{"formula": "rocksalt SeSn", "case": "(001)-oriented surface, 17.8 Å thick layer", "xc": "SevenNet-l3i5 (machine-learned potential)", "E_surf [J m-2]": 0.11}
{"formula": "ordered Si1.5Ge0.5C", "sg": "I-4m2", "case": "(100)-oriented surface, 8.2 Å thick layer", "xc": "SevenNet-l3i5 (machine-learned potential)", "E_surf [J m-2]": 1.30}
{"formula": "trigonal Te", "sg": "P3_121", "xc": "DFT (PBE)", "cell length a [Å]": 4.511, "lattice constant c [Å]": 5.960, "theoretical density [g/cm^3]": 6.053, "⟨dNN⟩ [Å]": 2.893, "smallest interatomic separation [Å]": 2.893, "lab value": "a = 4.457, c = 5.927 Å (trigonal (A8)), density = 6.25 g/cm³ (hexagonal chains, 298 K)"}
{"formula": "AgAsCa", "sg": "P6_3/mmc", "case": "(11-20)-oriented surface, 8.8 Å thick layer", "xc": "r2SCAN meta-GGA", "VBM depth below vacuum [eV]": 4.04}
{"formula": "ordered Sn0.25Si0.25Ge0.5", "sg": "Fmm2", "case": "(010)-oriented surface, H-terminated 9.9 Å slab", "xc": "DFT (PBEsol)", "surface formation energy with respect to the bulk and H2 molecules [J m-2]": 0.459}
{"formula": "Al2CoCu", "sg": "P4/mmm", "xc": "r2SCAN meta-GGA", "average DOS within approximately ±0.2 eV of the Fermi level [states/eV per atom]": 0.267, "mean Fermi velocity ⟨vF⟩ [10⁵ m/s]": 7.601, "spin polarization P close to the Fermi level [%]": 9.03, "maximum site-projected spin moment [μB]": 0.712}
{"formula": "AlCuNi", "sg": "P3m1", "case": "(11-20)-oriented surface, 4.0 Å thick layer", "xc": "DFT (PBEsol)", "WF [eV]": 4.49}
{"formula": "CsHg2", "sg": "Fd-3m", "case": "Hg_{i}^{0}, 24 atoms per supercell", "xc": "DFT (PBE)", "maximum displacement of a host atom from its unrelaxed position [Å]": 0.920}
{"formula": "Cu3InO2", "sg": "R-3m", "case": "(0001)-oriented surface, 13.1 Å thick layer", "xc": "DFT (PBE)", "theoretical band gap Eg [eV]": 0.40}
{"formula": "AsGa", "case": "(110)-oriented surface, 12.1 Å thick layer", "xc": "DFT (PBEsol)", "VBM depth below vacuum [eV]": 4.94, "lab value": "ionisation energy = 5.4 eV (single crystal, (110) face, cleaved surface, photoelectric yield spectra)"}
{"formula": "SnGe", "sg": "F-43m", "case": "(110) surface, 4.3 Å film, hydrogen-capped", "xc": "HSE06 hybrid DFT", "theoretical band gap Eg [eV]": 2.26}
{"formula": "Ga2Th", "sg": "P6/mmm", "case": "Si_{Ga}, biaxial ε∥ = -0.75% on (0001), doping level 1/16", "xc": "DFT (PBEsol)", "cell length a [Å]": 4.188, "lattice constant c [Å]": 4.206, "average of the 3 shortest interatomic distances from the doping site [Å]": 2.412, "atomic volume change ΔΩ/Ω0 [%]": -0.389}
{"formula": "Be3Ga", "sg": "P-6m2", "xc": "r2SCAN meta-GGA", "remark": "doubtful", "average DOS within approximately ±0.4 eV of the Fermi level [states/eV per atom]": 0.228}
{"formula": "Na6Sn2Zn", "sg": "C2/m", "xc": "PET-OMat-S (machine-learned potential)", "atomic volume [Å³/atom]": 29.0, "lab value": "volume = 28.26 Å³/atom (293 K, diffraction)"}
{"formula": "ordered BaZr0.5Ti0.5O3", "sg": "Amm2", "case": "Va_{O}^{0} (next to 1 Ti), 30 atoms per supercell", "xc": "DFT (PBEsol)", "remark": "doubtful: the moment doesn't fit the electron count, so bands are partly filled on this k-mesh", "M_tot per cell [μB]": 0.805, "maximum site-projected spin moment [μB]": 0.108}
{"formula": "Si6Ta2Zr", "sg": "C222", "xc": "r2SCAN meta-GGA", "enthalpy of formation [eV per atom]": -0.47}
{"formula": "GaAl2As3", "sg": "I-4m2", "case": "(100) surface, 10.1 Å film", "xc": "PBE+D3(BJ)", "remark": "doubtful: it includes the strain energy of another functional's geometry", "E_surf [J m-2]": 0.96}
{"formula": "Al4BSb5", "sg": "Imm2", "case": "(100) surface, 4.2 Å film", "xc": "DFT (PBE)", "VBM depth below vacuum [eV]": 5.10}
{"formula": "Pb2Se3Sn", "sg": "P-3m1", "case": "(11-20)-oriented surface, 10.7 Å thick layer", "xc": "DFT-LDA", "remark": "doubtful: it includes the strain energy of another functional's geometry", "E_surf [J m-2]": 0.58}
{"formula": "MoSSe", "sg": "P-6m2", "case": "Bi_{Mo} (next to 6 S), 1/8 substitution", "xc": "r²SCAN+D3(BJ)", "cell length a [Å]": 3.346, "lattice constant c [Å]": 12.45, "average of the 6 shortest interatomic distances from the doping site [Å]": 2.636, "atomic volume change ΔΩ/Ω0 [%]": 5.296}
{"formula": "S3W", "sg": "Imma", "case": "Va_{S}^{0} (3-fold site), 32-atom supercell, S-rich conditions", "xc": "DFT (PBE)", "remark": "doubtful: it includes the strain energy of another functional's geometry", "formation energy E_f [eV]": 1.63}
{"formula": "Co2Ni9Pt", "sg": "P-3m1", "xc": "DFT (PBE)", "theoretical density [g/cm^3]": 10.24, "⟨dNN⟩ [Å]": 2.484, "cell length a [Å]": 5.050, "lattice constant c [Å]": 6.173, "average nearest-neighbor distance around Co (CN = 12) [Å]": 2.511}
{"formula": "AlN3Sr3", "sg": "P6_3/m", "case": "(0001)-oriented surface, 13.3 Å thick layer", "xc": "HSE06@PBE", "VBM depth below vacuum [eV]": 4.15}
{"formula": "Cs2PdCl4", "sg": "P4/mmm", "case": "Ga substituting for Pd, 1 in 4", "xc": "DFT (PBEsol)", "theoretical maximum gap around the Fermi energy [eV]": 1.517, "theoretical HOMO-LUMO gap [eV]": 0.000}
{"formula": "fluorite CdF2", "sg": "Fm-3m", "case": "(111)-oriented surface, 19.0 Å thick layer", "xc": "DFT (PBE)", "theoretical minimum direct band gap [eV]": 3.270, "lab value": "bulk CdF2 (Fm-3m): smallest direct gap = 8.4 eV"}
{"formula": "WMo3TeS4Se3", "sg": "Pm", "xc": "LAK", "hole effective mass mh* harmonically averaged over directions [m₀]": 0.937}
{"formula": "ordered InGa0.5Al0.5O3", "sg": "R3", "case": "Hg_{Ga}, 1/4 substitution", "xc": "DFT (PBEsol)", "theoretical maximum gap around the Fermi energy [eV]": 1.277, "theoretical HOMO-LUMO gap [eV]": 0.000}
{"formula": "Th5Bi3", "sg": "P63/mcm", "xc": "r2SCAN meta-GGA", "cell length a [Å]": 9.566, "lattice constant c [Å]": 6.533}
{"formula": "ordered Sn0.5Si0.5O2", "sg": "P2_1", "case": "N_{O} (site 1 of 4), 1/16 substitution", "xc": "DFT (PBEsol)", "remark": "doubtful", "maximum site-projected spin moment [μB]": 0.582}
{"formula": "Co3O8Zn2", "sg": "P6_3mc", "case": "Zn_{Co}^{0}, 26 atoms per supercell", "xc": "r²SCANh", "M_tot per cell [μB]": 7, "maximum site-projected spin moment [μB]": 0.803}
{"formula": "Cu2GeO4", "sg": "Fddd", "case": "Li_{Cu}, 1/8 substitution", "xc": "DFT (PBEsol)", "maximum site-projected spin moment [μB]": 0.473}
{"formula": "O2SrZr", "sg": "R3m", "case": "(11-20)-oriented surface, 7.3 Å thick layer", "xc": "r2SCAN meta-GGA", "E_surf [J m-2]": 0.52}